Computed values

With HSE06, we obtain for a (100)-oriented surface of tetragonal CaRuIrSi₂ [I4̄m2] (t_film = 6.2 Å) (remark: doubtful: it includes the strain energy of another functional's geometry) a surface formation energy of 2.12 J/m².

Calculations on tetragonal Sc₂Ti₂Ge₂N [I4/mmm] with PBEsol yield a near-Fermi-level density of states (DOS, window half-width ≈ 0.2 eV) of 0.749 states/eV per atom, a VRH shear modulus G of 69.52 GPa, a Young's modulus (Voigt–Reuss–Hill average) of 176.6 GPa, a C11 of 257.7 GPa, a C12 of 89.62 GPa and a C13 of 53.58 GPa.

Calculations on rhombohedral Cd₃Hg₂S₂Te₃ [R3m] with r²SCAN+D3(BJ) yield a formation enthalpy of -0.44 eV per atom.

Calculations on a neutral titanium antisite on the zinc site in orthorhombic Zr₄TiZn [Cmmm] (36-atom host supercell, chemical potentials taken from the elemental phases) with r2SCAN yield a ΔEf of 0.60 eV.

With r2SCAN, we obtain for tetragonal Hf₄P₅ [I4/m] a crystal density of 8.225 g/cm3, an average distance from each atom to its closest neighbor of 2.578 Å, a length of lattice vector a of 8.208 Å, a c-axis length of 5.207 Å and an average distance from Hf to its 6 nearest neighbors of 2.604 Å.

Calculations on YPd4Ga8 [I4/mmm] with PET-OMat-S (machine-learned potential) yield a C44 of 35.63 GPa and a polycrystalline Poisson's ratio ν (Hill average) of 0.330.

With TASK, we obtain for an atomically thin sheet of monoclinic Ga₂SeS [Cm] (2L) (remark: doubtful) an ionization potential of 5.82 eV.

With SOGGA, we obtain for a (112̄0)-oriented surface of hexagonal Ta₄GaGeC₂ [P6̄m2] (t_film = 7.9 Å) a near-Fermi-level density of states (DOS, window half-width ≈ 0.2 eV) of 0.514 states/eV per atom.

Calculations on monoclinic V₅Pd₇ [C2/m] with MEAM (force field) yield a V/N of 14.4 Å3/atom.

Calculations on a neutral vacancy on the nitrogen sublattice (site 4 of 5) in monoclinic InAl₅N₅P [Cm] (36-atom host supercell, chemical potentials taken from the elemental phases) with HSE06 (remark: doubtful: it includes the strain energy of another functional's geometry) yield a ΔEf of 2.72 eV.

With PBEsol, we obtain for the (010) surface of W2NiB2 [Immm] (9.1 Å film) a surface formation energy of 3.47 J/m².

With PBEsol, we obtain for a (010)-oriented surface of monoclinic Ge₂Bi₂Se₅ [Cm] (t_film = 8.6 Å) a surface formation energy of 0.27 J/m².

With HSE06, we obtain for a slab model of the (112̄0) surface of PtAu₃ (thickness ≈ 7 Å, indexed as {110} in the underlying cubic cell, Ni substituted for the outermost Au) (remark: doubtful) a workfunction of 4.39 eV.

Calculations on a (010)-oriented surface of monoclinic Ge₄S₂SeTe [P2₁/m] (t_film = 3.9 Å) with PBEsol yield a surface formation energy of 0.22 J/m².

With r2SCAN, we obtain for gallium at the indium position (site 2 of 2) in monoclinic In₂Al₃BAs₆ [Cm] (1 of 6 replaced) an energy of substitution of -0.34 eV.

With rMS-RPBEl, we obtain for TiTaMnIr [F-43m] (remark: doubtful) a highest spin moment of any atom of 0.000 Bohr magnetons.

Calculations on a (111)-oriented surface of L12 TiIr₃ (t_film = 11.1 Å) with r2SCAN yield a surface formation energy of 2.73 J/m².

Calculations on a neutral vacancy on the tin sublattice (6-fold site) in monoclinic MgZnSnO₄ [Cm] (supercell size: 28 atoms) with HSE06 (remark: doubtful) yield a calculated largest spacing between adjacent energy levels near the Fermi level of 0.746 eV.

With r2SCAN, we obtain for a neutral vacancy on the chlorine sublattice in trigonal CsMnBiCl₆ [P312] (supercell size: 27 atoms) a highest spin moment of any atom of 4.558 Bohr magnetons.

With HSE06, we obtain for gallium at the zinc position (site 4 of 4) in trigonal MgZn₂O₃ [P3m1] (1 of 16 replaced) a calculated largest spacing between adjacent energy levels near the Fermi level of 2.103 eV and a calculated occupied-unoccupied gap of 0.000 eV. Measurements on MgZn2O3 (alloy, P63mc) find a band gap of 3.99 eV (film, optical transmission).

Calculations on a neutral Al vacancy (site 1 of 2) in TiAl3N4 [I4/mmm] (40-atom cell) with HISS yield a near-Fermi-level density of states (DOS, window half-width ≈ 0.4 eV) of 0.148 states/eV per atom.

With PET-OMat-S (machine-learned potential), we obtain for tetragonal CaPb₄TeSe₄ [I4/m] a formation enthalpy of -0.80 eV per atom.

With r2SCAN, we obtain for a (100)-oriented surface of orthorhombic LiO₃ [Imm2] (t_film = 8.2 Å) a near-Fermi-level density of states (DOS, window half-width ≈ 0.2 eV) of 0.405 states/eV per atom.

Calculations on a neutral La vacancy (site 1 of 3) in La5Si2Sb [Fmmm] (32-atom cell) with r2SCAN (remark: doubtful: the cells may differ in a second way, such as a distortion that only some of them made, so their differences needn't come from the stated change) yield an average nearest-neighbor outward relaxation at the defect site of 0.004 Å and a maximum host-atom displacement Δr_max of 0.407 Å.